First-principles data

compound  symmetry  system  theory  remark  result  observed
yttrium lutetium vanadium oxide YLuV$_{2}$O$_{8}$  I-4  -  PBE+U  -  harmonic mean of the directional hole effective masses 2.199 m₀  -
scandium indium nitride ScInN$_{2}$  P4/mmm  -  vdW-DF-cx  doubtful  harmonic mean of the directional hole effective masses 0.520 m₀  -
Ga2TeSe  P-3m1  sheet, 1 layer  r2SCAN+D3(BJ)  -  harmonic mean of the directional hole effective masses 0.203 m₀  -
r-BN  -  nanosheet, 1 layer  rev-vdW-DF2  -  harmonic mean of the directional hole effective masses 0.648 m₀  -
H$_{6}$LaO$_{6}$Y  P-6  -  DFT (LDA)  -  harmonic mean of the directional hole effective masses 0.953 m₀; E$_{mix}$ (ref. LaH$_{3}$O$_{3}$ and YH$_{3}$O$_{3}$, both P63/m) 11.16 meV/atom  -
Hg$_{2}$O$_{4}$Te  P2/c  -  rev-vdW-DF2  doubtful: the gap is so narrow that the bands may be inverted  harmonic mean of the directional hole effective masses 0.722 m₀  -
tungsten sulfide WS$_{2}$  P6$_{3}$/mmc  -  GLLB-SC  -  harmonic mean of the directional hole effective masses 0.660 m₀  WS2 (single layer, P63/mmc): hole mass 0.4 m_e (monolayer, film, 110 K, ARPES)
1T-SnSe2  P-3m1  -  DFT-r2SCAN  -  harmonic mean of the directional hole effective masses 0.522 m₀  -
AlAs$_{4}$Ga$_{4}$Sb  Cm  -  DFT-PBE  -  harmonic mean of the directional hole effective masses 0.109 m₀  -
CdLi$_{2}$O$_{4}$Si  Pmn2$_{1}$  -  DFT (LDA)  -  harmonic mean of the directional hole effective masses 1.843 m₀  -
aluminum indium oxide Al$_{3}$InO$_{6}$  Pc  -  DFT-PBEsol  doubtful  harmonic mean of the directional hole effective masses 2.451 m₀  -
Ge$_{2}$SSe  Pmc2$_{1}$  nanosheet, 2 layers  rVV10  -  harmonic mean of the directional hole effective masses 0.587 m₀  -
In$_{2}$SSe  R3m  nanosheet, 1 layer  r2SCAN+D3(BJ)  -  harmonic mean of the directional hole effective masses 3.903 m₀  -
Ge$_{4}$SSnTe$_{4}$  Cm  -  DFT (LDA)  doubtful  harmonic mean of the directional hole effective masses 0.159 m₀  -
lead zinc cadmium telluride Pb$_{10}$ZnCdTe$_{12}$  C2/m  -  DFT-r2SCAN  doubtful  harmonic mean of the directional hole effective masses 0.235 m₀  -
S$_{3}$TeW$_{2}$  Pmc2$_{1}$  nanosheet, 1 layer  vdW-DF-C09  -  harmonic mean of the directional hole effective masses 2.843 m₀  -
ScIn3O6  Cm  -  DFT (LDA)  doubtful  harmonic mean of the directional hole effective masses 1.984 m₀  -
orthorhombic Rb2KAsCl3F3  #42  -  DFT-PBEsol  doubtful  harmonic mean of the directional hole effective masses 4.384 m₀  -
B2O3  R-3c  -  r2SCAN+rVV10  doubtful  harmonic mean of the directional hole effective masses 1.872 m₀  -
PbFCl-type FISr  -  nanosheet, 2 layers  r2SCAN+D4+SOC  -  harmonic mean of the directional hole effective masses 0.662 m₀  -
As$_{3}$Ga$_{5}$P$_{2}$  Cm  -  revPBE  -  harmonic mean of the directional hole effective masses 0.147 m₀  -
titanium bromide TiBr$_{4}$  C2/c  -  DFT (LDA)  -  harmonic mean of the directional hole effective masses 0.754 m₀  -
Al$_{5}$AsGaP$_{5}$  Pmm2  -  DFT-PBE  -  harmonic mean of the directional hole effective masses 0.334 m₀; E$_{mix}$ (ref. GaAl$_{5}$As$_{6}$ and GaAl$_{5}$P$_{6}$, both Pmm2) 5.298 meV/atom  -
S$_{2}$SeTeZn$_{4}$  Amm2  -  DFT-PBEsol  -  harmonic mean of the directional hole effective masses 0.263 m₀; modulus of rigidity (Hill average) 29.52 GPa; Young's modulus (Voigt–Reuss–Hill average) 77.07 GPa; maximum phonon frequency at Γ (simulation cell) 292.6 1/cm; E$_{mix}$ (ref. Zn$_{4}$Se$_{3}$Te and Zn$_{4}$S$_{3}$Te, both Amm2) 0.605 meV/atom; Poisson's ratio from the Hill-averaged bulk and shear moduli 0.305  -
W2MoS5Se  Cm  -  PBE+D3(BJ)  -  harmonic mean of the directional hole effective masses 0.675 m₀  -
aluminum gallium antimonide AlGaSb$_{2}$  Pmn2$_{1}$  -  DFT-PBE  -  harmonic mean of the directional hole effective masses 0.075 m₀; modulus of rigidity (Hill average) 29.16 GPa; Young's modulus (Voigt–Reuss–Hill average) 72.63 GPa; maximum phonon frequency at Γ (simulation cell) 313.4 1/cm; Poisson's ratio from the Hill-averaged bulk and shear moduli 0.245; empirical Vickers hardness estimate 4.403 GPa  Al0.5Ga0.5Sb (alloy, F-43m): Knoop hardness 335 kgf/mm² (polycrystal)
Ga4Sb2AsP  P-42m  -  DFT-r2SCAN  -  harmonic mean of the directional hole effective masses 0.083 m₀; maximum phonon frequency at Γ (simulation cell) 320.1 1/cm; E$_{mix}$ (ref. Ga$_{4}$As$_{3}$P and Ga$_{4}$Sb$_{3}$P, both P-43m) 21.39 meV/atom  -
GeO$_{3}$Si  R-3  -  DFT (LDA)  -  harmonic mean of the directional hole effective masses 0.583 m₀  -
AsGa$_{5}$P$_{4}$  Imm2  -  DFT-PBE  -  harmonic mean of the directional hole effective masses 0.188 m₀  -
Cd2Mg3Zn5Te10  Pm  -  DFT-PBEsol  -  harmonic mean of the directional hole effective masses 0.278 m₀; E$_{mix}$ (ref. CdZn$_{4}$Te$_{5}$ and CdMg$_{4}$Te$_{5}$, both Cm) 9.606 meV/atom  -
S$_{3}$SeSr$_{4}$  Pm-3m  -  DFT-PBE  -  harmonic mean of the directional hole effective masses 0.496 m₀; modulus of rigidity (Hill average) 30.96 GPa; Young's modulus (Voigt–Reuss–Hill average) 76.05 GPa; maximum phonon frequency at Γ (simulation cell) 193.4 1/cm; E$_{mix}$ (ref. SrS and SrSe, both Fm-3m) 11.13 meV/atom; Poisson's ratio from the Hill-averaged bulk and shear moduli 0.228  -
In2AlGaP3As  Amm2  -  DFT (LDA)  -  harmonic mean of the directional hole effective masses 0.161 m₀  -